Calculated properties

1. tetragonal zircon BiVO₄ [No. 141]: revTPSS average volume per atom 14.5 Å³/atom [experimental value: volume = 14.63 Å³/atom (diffraction)]
2. CoMn [No. 166]: r2SCAN+rVV10 average volume per atom 10.1 Å³/atom
3. ordered Cd₀.₁₂₅Mg₀.₈₇₅O [No. 156]: DFT (r2SCAN) average volume per atom 12.3 Å³/atom
4. CsNaPdH₂ [No. 107], ε_biax = +0.75% in the (001) plane: DFT (r2SCAN) average volume per atom 22.8 Å³/atom